* (3-2-12)-oriented Mn4Co3 surface [R-3, rhombohedral]: r2SCAN O adsorption energy (r2SCAN) -1.21 eV, C adsorption energy (r2SCAN) 1.59 eV, r2SCAN adsorption energy of C relative to that of O 2.80 eV
* CuNbMo2S6 [Pnma, orthorhombic]: r2SCAN+rVV10 atomic volume 17.6 Å3/atom
* Zr4Tl2C3 [P-3m1]: r2SCAN calculated density 8.73 g/cm^3, E_hull (compound itself excluded from the hull) 71 meV per atom, cohesive energy 6.25 eV/atom, DOS(E_F) 0.52 per eV per atom
* Zr5Pd5Cu2Au8 [P2/c]: HSE06 theoretical electronic band gap 0.00 eV
* (110)-oriented WP surface [I4_1md, tetragonal]: r2SCAN specific surface energy 1.83 J/m2
* (10-10)-oriented Pt2SnSb surface [P-6m2, hexagonal]: r2SCAN specific surface energy 0.83 J/m2
* cubic SrSnO3 [Pm-3m]: r2SCANh atomic volume 13.3 Å3/atom; vs experimental value: SrSnO3 (Pnma): volume 13.13 Å³/atom (diffraction)
* Ti3Ga2B4 [P-3m1], (0001) surface: r2SCAN WF 4.39 eV